First-principles data

GST (space group Cm), (010) face, 12.0 Å slab by DFT-PBEsol -> γ_surf 0.23 J m⁻²
Ni (space group I4/mmm) by MEAM (force field) -> atomic volume 10.9 A^3/atom [experiment: Ni (Fm-3m): volume = 10.94 Å³/atom (diffraction)]
SrMn2O4 (space group C2/c), Zn substituting for Mn (site 1 of 2), site fraction 1/8 by DFT-PBE -> energy of substitution 2.14 eV
ordered In0.4Ga0.6As (space group Cm), (010) face, 4.1 Å slab by hybrid DFT (HSE06) -> electron affinity (EA) 3.33 eV
ZrGe3O8 (space group Immm), Bi substituting for Ge (site 2 of 2), 1 in 6 by vdW-DF-cx (remark: doubtful) -> total spin moment ms of the cell 0.000 Bohr magnetons, max. atomic spin moment ms 0.000 Bohr magnetons
LiCa4GaAs4 (space group Cm), (010) surface, 6.4 Å film by DFT-PBE -> γ_surf 0.79 J m⁻²
iron selenide (space group P4/nmm) by DFT (LDA) (remark: doubtful) -> DOS near EF (about ±0.4 eV) 0.800 states/eV per atom
MoNiSi (space group F-43m), Ga substituting for Si, 12.5% Ga by DFT-PBEsol -> DOS near EF (about ±0.4 eV) 1.100 states/eV per atom, spin polarisation of the electronic states near the Fermi level 16.74 %, total spin moment ms of the cell 10.43 Bohr magnetons, max. atomic spin moment ms 0.925 Bohr magnetons
InGaPAs (space group R3m), neutral As-on-In antisite, under -0.75% of biaxial strain in the (0001) plane (on the ordered crystal's own axes), 28-atom cell, from the pure elements by DFT-PBE -> E_f 1.60 eV
Co3Al2Fe (space group P-3m1) by DFT-PBE -> E_form -0.43 eV atom⁻¹
GeBiSbTeSe3, sheet by LAK -> calculated VBM–CBM gap 1.19 eV
KZnLaH6 (space group P3m1), neutral H-site vacancy (site 2 of 2), 54-atom supercell by DFT-PBEsol -> calculated maximum gap around the Fermi energy 1.110 eV, calculated occupied-unoccupied gap 0.000 eV
1T-tantalum diselenide, In substituting for Ta, -3% biaxial strain in the (0001) plane, 1/9 doping by PBE+D3(BJ) -> DOS near EF (about ±0.4 eV) 0.497 states/eV per atom
In2Ga3AlAsP5 (space group P1) by DFT-PBE -> atomic volume 23.0 A^3/atom
Ga4AlPAs4 (space group Cm), neutral P antisite on the As site (site 1 of 4), 30-atom host supercell, chemical potentials taken from the elemental phases by PBEsol+D3(BJ) (remark: doubtful: it includes the strain energy of another functional's geometry) -> E_f -0.23 eV
4H-Cu (space group P63/mmc), (0001) surface, 10.4 Å film by MS2 (remark: doubtful: it includes the strain energy of another functional's geometry) -> γ_surf 1.69 J m⁻² [experiment: Cu (Fm-3m): mean surface energy = 1.65 J/m²]
ordered Cd0.5Zn0.5O (space group Cm), neutral Cd-site vacancy, biaxial ε∥ = +3%, (10-10) plane in the ordered lattice's basis, cell size 36 atoms by DFT (r2SCAN) -> total spin moment ms of the cell 2 Bohr magnetons, max. atomic spin moment ms 0.399 Bohr magnetons
rutile tin dioxide (space group P42/mnm), (100) face, 7.2 Å slab by revPBE (remark: doubtful: it includes the strain energy of another functional's geometry) -> γ_surf 0.91 J m⁻²
Nb (space group Im-3m) by DFT (LDA) -> unit-cell parameter a 3.248 Å, volumetric mass density 9.006 g cm⁻³, mean nearest-neighbour distance 2.813 Å, smallest interatomic separation 2.813 Å [experiment: a = 3.301 Å (cubic), density = 8.57 g/cm³ (at STP)]
ordered Zn0.25Cd0.75O (space group P-43m) by vdW-DF -> bulk modulus B0 96 GPa
diniobium carbide (space group P-3m1), (11-20) face, 4.7 Å slab by PET-OMat-S (machine-learned potential) -> γ_surf 2.83 J m⁻²
AlB2N3 (space group I-4m2), (100) face, 6.8 Å slab by WC -> calculated VBM–CBM gap 1.42 eV
PtRhCo4Ni2Al8 (space group I4/mmm) by LDA (VWN) -> total magnetic moment per atom 0.09 Bohr magnetons per atom
Sn3Se2S4 (space group P-1), two-dimensional (2D) nanosheet, 1-layer-thick film by PBE+D3(BJ) -> E_form -0.41 eV atom⁻¹
ordered Mg0.5Cd0.5S (space group P3m1), (11-20) face, 4.1 Å slab by PBE+D3(BJ) -> VBM depth below vacuum 6.44 eV
AuAg2 (space group P-3m1), (0001) surface, 14.5 Å film by DFT (r2SCAN) -> electron work function 4.56 eV
MgZn3O4 (space group I-42m), Fe substituting for Zn (site 2 of 2), 1 in 12 by DFT-PBE (remark: doubtful: the moment doesn't fit the electron count, so bands are partly filled on this k-mesh) -> calculated maximum gap around the Fermi energy 0.576 eV, calculated occupied-unoccupied gap 0.000 eV [experiment: MgZn3O4 (alloy, P63mc): band gap = 3.83 eV (film, optical absorption)]
ordered Sb2Se1.5Te1.5 (space group Pm), two-dimensional (2D) nanosheet, 2-layer-thick film by PBE+D3(BJ) -> calculated minimum direct band gap 0.414 eV
WMoS2Te2 (space group P3m1), As substituting for Te (next to 3 W), site fraction 1/8 by PW91 (remark: doubtful: the k-mesh, or the interpolation on it, may be too coarse) -> calculated maximum gap around the Fermi energy 0.273 eV
Ti3CN2 (space group Immm), neutral Ti-site vacancy (site 2 of 2), 30-atom host supercell, chemical potentials taken from the elemental phases by DFT-PBEsol -> E_f 5.22 eV
InAuCuSb (space group P3m1) by DFT-PBE -> unit-cell parameter a 4.296 Å, unit-cell parameter c 5.355 Å, volumetric mass density 9.645 g cm⁻³, mean nearest-neighbour distance 2.717 Å, smallest interatomic separation 2.675 Å
TiZnGa2 (space group P4/mmm), Mg substituting for Zn, site fraction 1/8 by DFT (LDA) -> DOS near EF (about ±0.4 eV) 0.352 states/eV per atom